Computed values

Sn substituting for P (next to 1 Al and 3 Ga) in Ga2AlP2As (space group P3m1) (25% Sn) was studied in LDA, where its cell parameter a equals 3.898 Å, its cell parameter along the c axis equals 9.909 Å, its average bond length at the dopant site (4 nearest neighbors) equals 2.625 Å and its relative variation of the volume per atom equals 5.617 %. Silicon on the germanium site (site 1 of 2) in Ni3Zn3Ge2 (space group Pmm2, No. 25) (12.5% Si) was studied in r²SCAN, where its cell parameter a equals 4.255 Å, its unit-cell edge length b equals 5.319 Å, its cell parameter along the c axis equals 4.455 Å, its average bond length at the dopant site (12 nearest neighbors) equals 2.569 Å and its relative variation of the volume per atom equals -0.697 %. Within PBE+D3(BJ), BiTaSe4 (space group Cm, No. 8) is found to have a cell parameter a of 12.45 Å, a unit-cell edge length b of 3.624 Å, a cell parameter along the c axis of 6.784 Å, a crystal density of 7.786 g/cm³, a ⟨dNN⟩ of 2.627 Å and a β angle of the conventional unit cell of 100.5 °. Within PBE, selenium on the sulfur site in CeAsS (space group P4/nmm, No. 129) (25% Se) is found to have a cell parameter a of 3.977 Å, a cell parameter along the c axis of 8.505 Å, an average bond length at the dopant site (5 nearest neighbors) of 2.925 Å and a relative variation of the volume per atom of 2.182 %. Within r²SCAN, Mo substituting for Ta (site 2 of 2) in Ta3NbC4 (space group Cmmm) (1 in 12) is found to have a cell parameter a of 6.311 Å, a unit-cell edge length b of 8.922 Å, a cell parameter along the c axis of 3.156 Å, an average bond length at the dopant site (6 nearest neighbors) of 2.233 Å and a relative variation of the volume per atom of -0.336 %. YSc3InN5 (space group R3m, No. 160) was studied in r²SCAN, where its cell parameter a equals 3.279 Å and its cell parameter along the c axis equals 39.74 Å. hexagonal close-packed magnesium was studied in PBEsol, where its cell parameter a equals 3.183 Å, its cell parameter along the c axis equals 5.121 Å, its crystal density equals 1.796 g/cm³, its ⟨dNN⟩ equals 3.152 Å and its average bond length from Mg to its 12 closest atoms equals 3.167 Å. When it is measured, a = 3.209, c = 5.211 Å (hcp, powder, 300 K, X-ray diffraction) and the density is 1.74 g/cm³ (cast). Within PBE+D3(BJ), Ga4TeSe2S (space group P3m1, No. 156) is found to have a cell parameter a of 3.819 Å and a cell parameter along the c axis of 16.10 Å. Within PBE, indium on the lithium site in NaLiHg (space group P-6m2, No. 187) (1 in 12) is found to have a cell parameter a of 5.004 Å, a cell parameter along the c axis of 3.340 Å, an average bond length at the dopant site (3 nearest neighbors) of 2.996 Å and a relative variation of the volume per atom of 0.832 %. Within PBEsol, cadmium on the silver site (next to 9 Ag, 1 Bi, 3 Sb and 1 Sr) in SrAg4SbBi (space group R3m, No. 160) (1 in 16) is found to have a cell parameter a of 4.716 Å, a cell parameter along the c axis of 25.24 Å, an average bond length at the dopant site (14 nearest neighbors) of 3.146 Å and a relative variation of the volume per atom of 0.585 %. Within PBE, PbSnSeTe (space group R3m, No. 160) is found to have a cell parameter a of 4.459 Å. Within PBEsol, manganese on the cadmium site in CdS (cadmium sulfide) (space group Imm2, No. 44) (under -1% of biaxial strain in the (110) plane, 1 in 16) is found to have a cell parameter a of 4.083 Å, a unit-cell edge length b of 4.113 Å, a cell parameter along the c axis of 5.775 Å, an average bond length at the dopant site (4 nearest neighbors) of 2.380 Å and a relative variation of the volume per atom of -0.755 %. Arsenic on the sulfur site (site 1 of 4) in Hf2SnPtS8 (space group P2/m, No. 10) (12.5% As) was studied in PBE+D3(BJ), where its cell parameter a equals 6.288 Å, its unit-cell edge length b equals 3.583 Å, its cell parameter along the c axis equals 10.85 Å, its average bond length at the dopant site (3 nearest neighbors) equals 2.723 Å and its relative variation of the volume per atom equals -2.927 %. A substitutional nickel impurity in Co (cobalt) (space group Fm-3m, No. 225) (1 in 27) was studied in PBEsol, where its cell parameter a equals 3.469 Å, its average bond length at the dopant site (12 nearest neighbors) equals 2.458 Å and its relative variation of the volume per atom equals -0.054 %. sulvanite-type copper niobium selenide was studied in r²SCAN, where its cell parameter a equals 5.665 Å. In the lab, Cu3NbSe4 (P-43m) shows a = 5.654 Å (powder). Within PBEsol, zinc-blende GaP (space group F-43m) is found to have a cell parameter a of 5.434 Å. In experiments on it, a = 5.45 Å (zincblende, table headed low temperature). Within PBEsol, hexagonal copper(II) sulfide is found to have a cell parameter a of 3.755 Å and a cell parameter along the c axis of 16.23 Å. In experiments on it, a = 3.796, c = 16.36 Å (diffraction). AuCu3Sn4 (space group P-3m1, No. 164) was studied in PBE, where its cell parameter a equals 4.252 Å, its cell parameter along the c axis equals 10.43 Å, its crystal density equals 8.774 g/cm³, its ⟨dNN⟩ equals 2.655 Å and its closest atom–atom distance equals 2.512 Å. Cd2PbO4 (space group Fd-3m, No. 227) was studied in LDA, where its cell parameter a equals 9.265 Å, its crystal density equals 8.285 g/cm³, its ⟨dNN⟩ equals 2.140 Å and its average bond length from Cd to its 6 closest atoms equals 2.269 Å. Ga2TeSe (space group Cm, No. 8) was studied in PBE+D3(BJ), where its cell parameter a equals 16.91 Å, its unit-cell edge length b equals 3.954 Å, its cell parameter along the c axis equals 10.07 Å, its crystal density equals 5.270 g/cm³, its ⟨dNN⟩ equals 2.508 Å and its β angle of the conventional unit cell equals 103.7 °. Within PBE, cubic perovskite SrFeO3 (space group Pm-3m) is found to have a cell parameter a of 3.861 Å, a crystal density of 5.524 g/cm³, a ⟨dNN⟩ of 2.090 Å and an average bond length from Fe to its 6 closest atoms of 1.931 Å. In experiments on it, a = 3.869 Å (perovskite type) and the density is 5.488 g/cm³ (perovskite, from unit-cell volume). Within PBE+D3(BJ), AlBNP (space group P3m1, No. 156) is found to have a cell parameter a of 3.161 Å and a cell parameter along the c axis of 6.476 Å. Se substituting for S in MnS (space group R-3m) (1 in 14) was studied in PBEsol, where its cell parameter a equals 3.587 Å, its cell parameter along the c axis equals 8.684 Å, its average bond length at the dopant site (6 nearest neighbors) equals 2.625 Å and its relative variation of the volume per atom equals 1.000 %. SnCuO2 (space group P4mm, No. 99) was studied in rVV10, where its cell parameter a equals 3.865 Å, its cell parameter along the c axis equals 4.325 Å, its crystal density equals 5.506 g/cm³, its ⟨dNN⟩ equals 2.046 Å and its mean interlayer d-spacing equals 4.325 Å.